First-principles data

niahite (NH₄MnPO₄·H₂O)
functional: r2SCAN+U+rVV10
electron effective mass along a: 0.46 m₀
b-axis electron effective mass: 0.48 m₀
electron effective mass me* along the c direction: 0.49 m₀

RbClO₄ (No. 62)
functional: r2SCAN
cell volume per atom: 16.7 Å^3/atom
measured: volume 16.82 Å³/atom (diffraction)

FeRuRh₂ (No. 139)
functional: r2SCAN
interband contribution to ε2 at 0.5 eV: 139
interband contribution to ε2 at 0.75 eV: 102
interband contribution to ε2 at 1 eV: 90
interband contribution to ε2 at 1.25 eV: 82
interband contribution to ε2 at 1.5 eV: 72
interband contribution to ε2 at 2 eV: 48

Zn₂PtO₄ (No. 74)
functional: r2SCAN
B/G: 3.00
longitudinal wave speed cL: 5.45 km s⁻¹
shear sound velocity: 2.62 km s⁻¹
average acoustic velocity: 2.95 km s⁻¹
θD: 392 K
theoretical minimum κL: 1.2 W m-1 K-1

ScZr₂ZnN (No. 123)
functional: r2SCAN
σ_abs/V for a small spherical nanoparticle in water at λ = 400–700 nm: 12 μm²/μm³
σ_abs/V for a small spherical nanoparticle in water at λ = 700–1350 nm: 4.4 μm²/μm³

Mo₆FeNi₃N₂ (No. 4)
functional: r2SCAN
shortest Mo–N distance: 2.08 Å
shortest Fe–Ni distance: 2.45 Å
first-neighbor distance r(Ni–Ni): 2.47 Å

Zr2FeIr (P4/mmm)
functional: r2SCAN
shortest Zr–Fe distance: 2.78 Å
shortest Zr–Ir distance: 2.85 Å

La₄RuPt (No. 15)
functional: r2SCAN
G: 11.4 GPa
elastic modulus (E): 30.2 GPa
Poisson's coefficient ν: 0.32
density ρ: 7.35 g/cc
B: 23.7 GPa
universal anisotropic index: 2.0

Pt₄Sb (No. 74)
functional: r2SCAN
hyperbolic bandwidth: 0.00 eV
mean imaginary part of the interband dielectric function from 800 to 2500 nm: 46

SrCrF6 (C2/m)
functional: r2SCAN+U
average QTAIM charge of Sr: 1.79 e
average QTAIM charge of Cr: 2.33 e
average QTAIM charge of F: -0.69 e

La₃Ir₈In (No. 160)
functional: r2SCAN
first-neighbor distance r(Ir–Ir): 2.67 Å
shortest Ir–In distance: 3.09 Å
shortest La–Ir distance: 3.09 Å

Ca₄Ni₃In₁₆ (No. 123)
functional: r2SCAN
σ_abs/V for a small spherical nanoparticle in water at λ = 400–700 nm: 12 μm²/μm³
σ_abs/V for a small spherical nanoparticle in water at λ = 700–1350 nm: 3.0 μm²/μm³